cubic STO, biaxially strained by -1% in the (111) plane
functional: GGA-PBEsol
lowest optical phonon at the zone centre (negative if imaginary): -37.09 cm⁻¹

CaLi2 (space group I4/mmm)
functional: AM05
lowest optical phonon at the zone centre (negative if imaginary): 183.9 cm⁻¹

Co3Mn2Ni3 (space group P-4m2), +2% uniaxial deformation along [001]
functional: TPSS
net moment: 1.42 μB/atom

Ti2ZrVSi4 (space group Pmmm)
functional: revTPSS
energy of formation: -0.56 eV/atom

Mg2AsI (space group R3m), +3% biaxial strain in the (0001) plane
functional: PET-OMAD-S (machine-learned potential)
energy relative to the unstrained cell: 12.80 meV/atom
mean in-plane stress, positive in tension: 2.107 GPa

Ni2PdSn (space group Fm-3m)
functional: GGA-PBE
energy of formation: -0.17 eV/atom

CoFe (space group R-3m)
functional: PW91
density of states within about 0.2 eV of the Fermi level: 1.434 states/eV per atom
mean Fermi velocity: 2.687 10⁵ m/s
spin polarisation near the Fermi level: -4.27 %
largest spin moment on one atom: 2.146 μB
expt.: CoFe (CuZn type, Pm-3m): ordered moment = 3 μB (for Fe, ordered state)

GaSi (space group Fm-3m)
functional: GGA-PBEsol
energy of formation: 0.25 eV/atom

BeCd3S2Se2 (space group P3m1), biaxially strained by +1% in the (11-20) plane
functional: GGA-PBE
theoretical band gap: 0.83 eV

Hf2MoN4Zr (space group P3m1)
functional: PET-OMat-S (machine-learned potential)
shear modulus (Hill average): 120.3 GPa
Young's modulus (Hill average): 309.3 GPa
elastic constant C11: 377.5 GPa
elastic constant C12: 115.7 GPa
elastic constant C13: 185.0 GPa
elastic constant C33: 480.5 GPa

tetragonal Bi2Pd
functional: DFT-LDA
density of states within about 0.2 eV of the Fermi level: 0.398 states/eV per atom
mean Fermi velocity: 8.920 10⁵ m/s

Zn2GeSiN4 (space group Pc), -1% uniaxial strain along [001]
functional: SevenNet-0 (machine-learned potential)
energy relative to the unstrained cell: 0.866 meV/atom
uniaxial stress, positive in tension: -2.434 GPa

silver chromium disulfide (AgCrS2) (space group R3m)
functional: PBE+U
volume: 19.0 Å³/atom
expt.: volume = 18.11 Å³/atom (diffraction)

Mg5SeTe4 (space group I-4)
functional: GGA-PBEsol
hole mass (harmonic mean over directions): 0.439 m_e

Li2O6TiW (space group R3)
functional: GGA-PBE
theoretical band gap: 2.98 eV

MgSnNb2O8 (space group Amm2)
functional: HSE
theoretical band gap: 3.32 eV

C8NbSi4Ta3 (space group I-4m2)
functional: GGA-PBE
remark: doubtful: it includes the strain energy of another functional's geometry
energy of formation: 0.20 eV/atom

Cd3SeTe2 (space group Imm2), under 4 GPa pressure
functional: GGA-PBEsol
longest distance from Se to its first shell of neighbours: 2.592 Å
change in volume: -7.128 %

potassium monofluorophosphate (K2PO3F) (space group Pnma), +2.4% uniaxial deformation along [100]
functional: GGA-PBEsol
volume: 16.4 Å³/atom
expt.: unstrained K2PO3F (Pnma): volume = 16.29 Å³/atom (diffraction)

Al3As2Sb (space group Imm2)
functional: GW (G0W0 from PBEsol)
theoretical smallest direct gap: 1.657 eV

magnesium metasilicate (MgSiO3) (space group Cm)
functional: GGA-PBEsol
mean electron mass: 0.39 m_e

TiPtSi2 (space group Pmn21), -0.75% biaxial strain in the (001) plane
functional: GGA-PBE
density of states within about 0.2 eV of the Fermi level: 0.432 states/eV per atom
energy relative to the unstrained cell: 1.329 meV/atom
mean in-plane stress, positive in tension: -1.880 GPa

Ni2ZnPb (space group Fm-3m)
functional: revPBE
energy of formation: 0.10 eV/atom

GeSi3O8 (space group Immm), at 6 GPa
functional: GGA-PBEsol
longest distance from O to its first shell of neighbours: 1.864 Å
change in volume: -2.089 %